Computed values

According to r²SCAN, Ac2PBr (space group R-3m) has a formation energy of -1.71 eV per atom.
According to PBEsol with the coupling to phonons, BaSn3 (space group P63/mmc, no. 194) has a Sommerfeld coefficient γ of 6.39 mJ/(mol K²).
According to r²SCAN+rVV10, SrCu2 (space group P6/mmm, no. 191) has a net magnetic moment of 0.00 μB per atom.
At the r²SCAN+rVV10 level, RbClF2 (space group P4/mmm, no. 123) shows a theoretical band gap of 3.09 eV.
According to r²SCAN+rVV10, TlBaLaBr6 (space group P-6, no. 174) has a static dielectric constant of 12.6.
At the r²SCAN level, Hf3Rh5 (space group Pbam, no. 55) shows a volume of 16.1 Å³ per atom. Experiment gives it a volume of 15.90 Å³/atom (diffraction).
According to r²SCAN, RbCdF3 (space group Cmmm, no. 65) has a volume of 17.3 Å³ per atom.
At the a constant relaxation time in r²SCAN with spin-orbit coupling level, TiSe3 (space group Pmmn, no. 59) (temperature: 600) shows a Seebeck coefficient without doping at 600 K of -122 μV/K.
According to GGA-PBEsol, Ca2YbGa2H2 (space group I4/mmm) has a resistivity at 300 K of a square wire 8 nm wide of 33.7 μΩ cm.
At the r²SCAN+rVV10 level, NaPb6Sn (space group Fm-3m, no. 225) shows a density of 9.85 g/cm³, an energy above competing phases of 24 meV/atom, a cohesive energy of 2.95 eV/atom and a states at Fermi level of 0.46 per eV per atom.
According to r²SCAN, Ge(SeO3)2 (space group P21/c, no. 14) has a static dielectric constant of 7.4.
At the r²SCAN+rVV10 level, Mo2S3 (space group P21/m) shows a formation energy of -0.84 eV per atom. In the lab, it shows a formation enthalpy of -102 kcal/mol (298 K).
At the GGA-PBEsol level, NaWO3 (space group Pm-3m) shows a volume of 11.6 Å³ per atom. As measured, NaWO3 (Pm-3m) has a volume of 11.50 Å³/atom (diffraction).
According to r²SCAN, RbAgS (space group Cmcm, no. 63) has an electronic permittivity by r2SCAN of 4.15.
According to PBEsol, harmonic, Tm4RuHg2Tl (space group P4/mmm, no. 123) (element: Ru) has a lowest optical phonon at Γ (negative if imaginary) by PBEsol of -12 cm⁻¹, a highest phonon at Γ without the LO shift by PBEsol of 144 cm⁻¹, a lowest phonon among the waves that double the cell (negative if imaginary) by PBEsol of 11 cm⁻¹, a most imaginary phonon (negative, or 0 if there is none) by PBEsol of -12 cm⁻¹ and a top of the phonon spectrum by PBEsol of 156 cm⁻¹.
At the HSE06+D3 level, delafossite AgTaN2 (space group R-3m, no. 166) shows a volume of 13.1 Å³ per atom.